At the PBE+U level, EuPt<sub>2</sub>S<sub>3</sub> in P4<sub>1</sub>2<sub>1</sub>2, No. 92 shows a total magnetic moment per atom of 1.17 μB per atom.
According to LDA (VWN)+U, CrF<sub>2</sub> (chromium difluoride) in P2<sub>1</sub>/c, No. 14 has a total magnetic moment per atom of 1.33 μB per atom.
At the RPBE level, Cu<sub>2</sub>MnSnS<sub>4</sub> (copper manganese tin sulfide) in I-42m, No. 121 (constrained to the Cu<sub>2</sub>MnSnSe<sub>4</sub> lattice) shows a total magnetic moment per atom of 0.62 μB per atom. In the lab, unstrained Cu2MnSnS4 (I-42m) shows a saturation moment per atom of 0.5875 μB (in a saturating field, 1.4 K, vibrating-sample magnetometry).
At the PBEsol level, Mn<sub>2</sub>InSb in P-6m2, No. 187 shows a total magnetic moment per atom of 1.13 μB per atom.